Calculated properties

Q: What does r²SCAN give for trigonal Sc7O6N3 (P-31m)?
A: The volume per atom is 12.2 A^3/atom.

Q: What does r²SCAN give for monoclinic Al3Y4Sr4Ba4SiO17N2F (Pm)?
A: The volume per atom is 14.1 A^3/atom.

Q: What does HSEsol give for triclinic InMg8Te6Se3 (P1)?
A: The volume per atom is 30.7 A^3/atom.

Q: What does r²SCAN give for hexagonal Co-Ir compound Co19Ir5 (P-6m2)?
A: The volume per atom is 11.6 A^3/atom.

Task: estimate the r²SCAN result for tetragonal ordered Mg0.6Zn0.4O (I4/mmm).
Answer: volume per atom 9.5 A^3/atom

Q: What does r²SCAN give for hexagonal yttrium hafnium nitride (Y2HfN2) (P63/mmc)?
A: The volume per atom is 16.7 A^3/atom.

Q: What does r2SCAN+U give for Mo8O23 (P2/c)?
A: The volume per atom is 14.3 A^3/atom.
Experiment gives it a volume of 14.21 Å³/atom (diffraction).

Q: What does r2SCAN+D4 give for rhombohedral tantalum selenide (Ta4Se9) (R3m)?
A: The volume per atom is 26.4 A^3/atom.